DFT results

formula, space group, case, functional, theoretical bandgap [eV], experiment
SnTeS4, C2/m, -, LDA, 0.47, -
iron gallium silicide FeGa2Si, P6_3/mmc, in the FeAl2Si lattice, HSE06, 0.00, -
SrCdH2O2F2, Pm, in the CaCdH2O2F2 lattice, PBEsol+D3(BJ), 3.26, -
barium calcium zinc silicide BaCaZn2Si2, P-3m1, -, PBEsol, 0.00, -
skippenite (Bi2Se2Te), R-3m, -1.5% biaxial strain in the (0001) plane, DD-r2SCANH, 1.30, "unstrained Bi2Se2Te (alloy, R-3m): band gap = 0.25 eV (ARPES at 10-80 K)"
Lu2AuO2, I4/mmm, -, PBEsol, 0.00, -
LiZn2GaO4, I-42m, -, PBEsol+D3(BJ), 1.72, -
RbCl2F, P4/mmm, -, HSE06, 4.16, -